DFT results

Within PET-OMat-S (machine-learned potential), TaCo<sub>6</sub>Al<sub>5</sub> in Cmmm, #65 is found to have a bulk modulus of 177 GPa.
CsMnVF<sub>6</sub> in P312, #149 was studied in MACE-MPA-0 (machine-learned potential), where its bulk modulus equals 17 GPa.
NbCuAl in Imma, #74 (constrained to the ZrCuAl lattice) was studied in r²SCAN, where its bulk modulus equals 100 GPa.
Within GGA-PBEsol, V<sub>2</sub>CSb in P6<sub>3</sub>/mmc, #194 is found to have a bulk modulus of 164 GPa.
Sn<sub>5</sub>Si<sub>8</sub>C in R3m, #160 was studied in SevenNet-0 (machine-learned potential) (remark: doubtful: it relaxed to a cell whose proportions differ from the given one's by over 8%), where its bulk modulus equals 57 GPa.
Within r²SCAN, RaAgSCl in P4/nmm, #129 is found to have a bulk modulus of 41 GPa.
Within r²SCAN, RhCo<sub>2</sub> in Fd-3m, #227 is found to have a bulk modulus of 228 GPa.
Experiment gives FeN (P63/mmc) a bulk modulus of 198 GPa (synchrotron powder XRD in a diamond anvil cell). zinc-blende iron mononitride was studied in r²SCAN, where its bulk modulus equals 297 GPa.
Within PET-OMat-S (machine-learned potential), Sc<sub>4</sub>GeAsTe<sub>2</sub> in P2/m, #10 is found to have a bulk modulus of 70 GPa.
LaRuPbSi in P2<sub>1</sub>/m, #11 was studied in MACE-MPA-0 (machine-learned potential), where its bulk modulus equals 80 GPa.
Within GGA-PBEsol, CuCoSnSe<sub>4</sub> in Imma, #74 is found to have a bulk modulus of 81 GPa.
Within PET-OMat-S (machine-learned potential), B<sub>6</sub>PAs<sub>3</sub>Sb<sub>2</sub> in P3m1, #156 is found to have a bulk modulus of 119 GPa.